crystal, symmetry, system, expt., method, remark, result
YRu2CP, Cmcm, -, -, r2SCAN+rVV10, -, modulus of elasticity in shear 89 GPa; modulus of elasticity 234 GPa
Li2HgSnSe4 (0 1 0), Pc, -, -, r2SCAN+rVV10, -, surface energy per unit area 0.31 J/m^2
ordered GaSb0.5P0.5, I-42d, -, -, r2SCAN+rVV10, -, equilibrium crystal shape (ECS) elongation 1.04; Wulff shape flatness 1; Wulff area fraction of the main facet family 54 %; area-weighted mean surface energy from the Wulff construction 0.84 J/m^2; 5 nm particle formation energy -0.166 eV per atom; Wulff crystal sphericity 0.94
pyrophanite (manganese metatitanate), -, -, "ordered moment 4.529 μB (for Mn, 5 K, neutron powder diffraction)", r2SCAN+U+rVV10, -, site magnetic moment (max.) 4.14 μ_B; net magnetization 0.00 T; E(lowest non-FM order) − E(FM) -29 meV per magnetic atom
LaSi3N5, P2_12_12_1, -, -, r²SCAN, -, cell volume per atom 11.9 Å3/atom
lanthanum tungsten nitride (LaWN3), R3c, "neutral W vacancy (V_W), W-rich conditions", -, r²SCAN, -, ΔEf 6.33 eV
Mg3Pd4Si, I4/mmm, -, -, r2SCAN+rVV10, -, modulus of elasticity in shear 34 GPa; modulus of elasticity 94 GPa
Nb2Be3Si, Fmmm, interstitial S, -, r²SCAN, -, interstitial sulfur binding energy -2.00 eV; excess volume of the cell with one added S atom over the pristine cell 16.3 Å3; difference in total cell magnetic moment (with minus without one interstitial S atom) 0.00 μ_B
Ba2ThS4, I-42d, -, -, r²SCAN, -, heat of formation -2.33 eV per atom
Ga(NO2)(NO3)4, C2, -, -, "G0W0@r2SCAN, before the exciton", -, computed fundamental gap from G0W0 without electron–hole interaction 6.25 eV
Al4SnO7, Pmn2_1, substitutional In on the Sn site (In_Sn), -, "r2SCAN, against HSE06's band edges", -, "position of the defect's donor level below E_CBM 3.55 eV; acceptor ionisation energy (EA − EV) 2.35 eV; deepest defect energy level (above the VBM or below the CBM, whichever is closer) 2.32 eV"
FeGa4 (1 1 0), Im-3m, -, -, RPBE, -, nitrogen adsorption energy calculated with the RPBE functional 0.63 eV
inverse spinel magnesium thioindate (1 1 0), Imma, -, -, r²SCAN, -, surface energy per unit area 0.58 J/m^2
Ti2SnO6, P-31m, -, -, r2SCAN+rVV10, -, computed VBM–CBM gap 2.41 eV
ilmenite zinc tin trioxide, -, -, -, HSE06, -, valence band complexity factor Nv*K* from HSE06 6.7; minimum effective mass of holes over all directions at the HSE06 level 2.43 m_0; largest principal hole effective mass (HSE06) 5.34 m_0; minimum vertical separation between the two highest valence bands near the VBM (HSE06) 0.00 eV; assured HSE06 complexity factor for holes 6.7; assured hole density-of-states effective mass (HSE06) 11.11 m_0
Ca2HfO4, Pbca, -, -, r²SCAN, -, ρ_calc 5.57 g cm⁻³; formation energy with respect to competing phases 37 meV per atom; cohesive energy (E_coh) 6.62 eV per atom
Gd3Pt5 (11-21), P-62m, -, -, r2SCAN+rVV10, -, surface energy per unit area 1.55 J/m^2
Hf3SnO8, P2, -, -, r²SCAN, -, electronic dielectric permittivity εel (r2SCAN meta-GGA) 4.32
BiTeSe4, P2/m, -, -, optB86b-vdW, -, magnetic moment 0.00 μB/atom
Cd2SiAs4 (0 0 1), Pnma, -, -, RPBE, "on (001), C nearest to Cd, O to As and Cd", RPBE energy of CO2 fragments coadsorbed on neighboring sites 1.85 eV
Hf4BN3, Pm-3m, -, -, r²SCAN, -, computed VBM–CBM gap 0.00 eV
In5S7 (0 0 1), C2/m, -, -, r²SCAN, "on the second side of (001), O next to In, H to S", dissociation barrier of adsorbed H2O (r2SCAN) 1.13 eV; kinetic barrier to dissociative adsorption of H2O gas with the r2SCAN meta-GGA 0.47 eV; final-state energy for H2O dissociation onto adjacent sites (r2SCAN) 0.41 eV; energy of the H2O dissociation transition state with the r2SCAN functional 0.472 eV
B2 NiGa, Pm-3m, -, -, r²SCAN, -, magnetic moment 0.00 μB/atom
Ruddlesden-Popper Ca3Ti2O7, -, -, formation enthalpy -3950.5 kJ/mol (298 K), PBEsol, -, heat of formation -3.21 eV per atom